{"compound": "MgCd₂Zn₃S₆ (magnesium cadmium zinc sulfide)", "space_group": "P3m1", "system": "neutral Cd vacancy defect (VCd) (site 1 of 2), 48-atom cell, from the pure elements", "method": "r2SCAN+SOC", "remark": "doubtful: it includes the strain energy of another functional's geometry", "E_form [eV]": 4.1}
{"compound": "KRbCoF6", "space_group": "F-43m", "method": "CHGNet 0.3.0 (machine-learned potential)", "modulus of rigidity (Hill average) [GPa]": 5.83, "Hill-averaged Young's modulus [GPa]": 16.02, "maximum zone-centre phonon frequency ω_max of the modelled cell [cm^-1]": 423.6, "energy relative to the composition-weighted average of Rb₂CoF₆ and K₂CoF₆ in their Fm-3m forms [meV/atom]": 1.726, "Hill-averaged Poisson ratio": 0.373, "longitudinal wave speed c_L in a polycrystal [km/s]": 2.984}
{"compound": "Ta2NbP3", "space_group": "R32", "method": "DFT-PBEsol", "second-order elastic constant C33 [GPa]": 436.1, "second-order elastic constant C44 [GPa]": 209.8, "Hill-averaged Poisson ratio": 0.244, "longitudinal wave speed c_L in a polycrystal [km/s]": 6.266, "isotropic aggregate V_S [km/s]": 3.648, "Debye temperature Θ_D from the average sound velocity [K]": 483.1}
{"compound": "Co-Cu-Al compound CoCu₂Al₂", "space_group": "I4mm", "system": "(110) slab, 8.4 Å film", "method": "HISS", "remark": "doubtful: it includes the strain energy of another functional's geometry", "surface energy γ [J/m2]": 1.0}
{"compound": "MgB (magnesium boride)", "space_group": "R-3m", "system": "(11-20) slab, 6.2 Å film", "method": "WC", "calculated energy band gap [eV]": 0.0}
{"compound": "Zn7S3Te2Se2", "space_group": "Imm2", "method": "DFT-r2SCAN", "electron effective mass [mₑ]": 0.15}
{"compound": "ordered MoSe₁.₅Te₀.₅", "space_group": "R3m", "method": "DFT-HSE06", "calculated width of the largest electronic gap close to E_F [eV]": 1.015, "calculated E_LUMO − E_HOMO [eV]": 1.015, "experimental value": "MoSe1.5Te0.5 (alloy, P63/mmc): optical gap 1.42 eV (1 layer, photoluminescence peak)"}
{"compound": "SmCuSb₂ (samarium copper antimonide)", "space_group": "P4/nmm", "method": "DFT-r2SCAN", "electronic DOS in a window of about ±0.2 eV centered on the Fermi energy [states/eV per atom]": 1.168, "degree of spin polarisation around E_F [%]": 74.64, "maximum atom-resolved spin moment [μB]": 5.302}
{"compound": "La₃CuO₆ (lanthanum copper oxide)", "space_group": "Cmc2₁", "system": "neutral O vacancy defect (VO) (site 2 of 4), 40-atom cell", "method": "r2SCAN+rVV10", "total spin moment m_s of the cell [μB]": 6, "maximum atom-resolved spin moment [μB]": 0.896}
{"compound": "Zr₅S₈ (zirconium sulfide)", "space_group": "R-3m", "system": "neutral S vacancy defect (VS) (4-fold site), 26-atom cell, Zr-rich", "method": "DFT-PBEsol", "E_form [eV]": 1.0}
{"compound": "Pd4Ag5", "space_group": "I4/mmm", "system": "(001) surface, 7.9 Å film", "method": "HSE12s", "calculated energy band gap [eV]": 0.0}
{"compound": "ordered PtSe₁.₇₅Te₀.₂₅", "space_group": "P3m1", "system": "Cl atom occupying a Se lattice site (ClSe) (site 1 of 7), 1 in 21", "method": "rev-vdW-DF2", "ΔE_sub [eV]": 0.3}
{"compound": "Zr₂VN₃ (zirconium vanadium nitride)", "space_group": "Immm", "method": "DFT-PBEsol", "lattice constant a [Å]": 3.128, "b [Å]": 4.465, "c-axis lattice parameter [Å]": 9.337, "D_calc [g/cm³]": 7.014, "mean NN distance [Å]": 2.175, "closest atom–atom distance [Å]": 2.159}
{"compound": "Mg₆Ca₃SbP₂As₃", "space_group": "P31m", "method": "DFT-PBEsol", "ΔE_f [eV/atom]": -0.9}
{"compound": "Ca-Cu-Al compound CaCu₂Al", "space_group": "R3m", "system": "(11-20) slab, 8.3 Å film", "method": "DFT-r2SCAN", "surface energy γ [J/m2]": 1.2}
{"compound": "Ba-Sr-Pt-Ga compound BaSrPt₂Ga₂", "space_group": "P-3m1", "system": "(11-20) slab, 10.9 Å film", "method": "optB88-vdW", "electronic DOS in a window of about ±0.2 eV centered on the Fermi energy [states/eV per atom]": 0.556}
{"compound": "CdMgSi₂P₄", "space_group": "I-4", "system": "Zn atom occupying a Cd lattice site (ZnCd), 1 in 4", "method": "DFT-r2SCAN", "lattice constant a [Å]": 5.654, "c-axis lattice parameter [Å]": 10.37, "doped-site bond distance d_avg, averaged over the 4 nearest neighbours [Å]": 2.446, "atomic volume change ΔΩ/Ω_0 [%]": -1.307}
{"compound": "TiMnIrSn", "space_group": "F-43m", "system": "(110) surface, 8.7 Å film", "method": "DFT-PBEsol", "maximum atom-resolved spin moment [μB]": 3.466}
{"compound": "Pt-Pd-Cu compound Pt₈PdCu₂", "space_group": "C2/m", "system": "(100) slab, 13.4 Å film", "method": "HISS", "electronic DOS in a window of about ±0.2 eV centered on the Fermi energy [states/eV per atom]": 0.696}
{"compound": "AgIn2Te3I", "space_group": "P1", "system": "neutral Te-on-I antisite, 28-atom cell, from the pure elements", "method": "DFT-r2SCAN", "E_form [eV]": 1.4}
{"compound": "V-Ni compound VNi₃", "space_group": "P6₃/mmc", "method": "SevenNet-l3i5 (machine-learned potential)", "ΔE_f [eV/atom]": -0.2}
{"compound": "calcium selenite", "space_group": "P2₁/c", "system": "Sb atom occupying a Se lattice site (SbSe), 1 in 8", "method": "DFT-PBEsol", "remark": "doubtful: two programs disagree under PBEsol", "ΔE_sub [eV]": 0.6}
{"compound": "GaInPAs(010) slab", "space_group": "Pmm2", "system": "14.2 Å film", "method": "HISS", "remark": "doubtful: it includes the strain energy of another functional's geometry", "surface energy γ [J/m2]": 0.7}
{"compound": "TaPd9Zn2", "space_group": "P4/mmm", "system": "neutral Zn vacancy, 48-atom cell", "method": "BEEF-vdW", "electronic DOS in a window of about ±0.4 eV centered on the Fermi energy [states/eV per atom]": 0.756}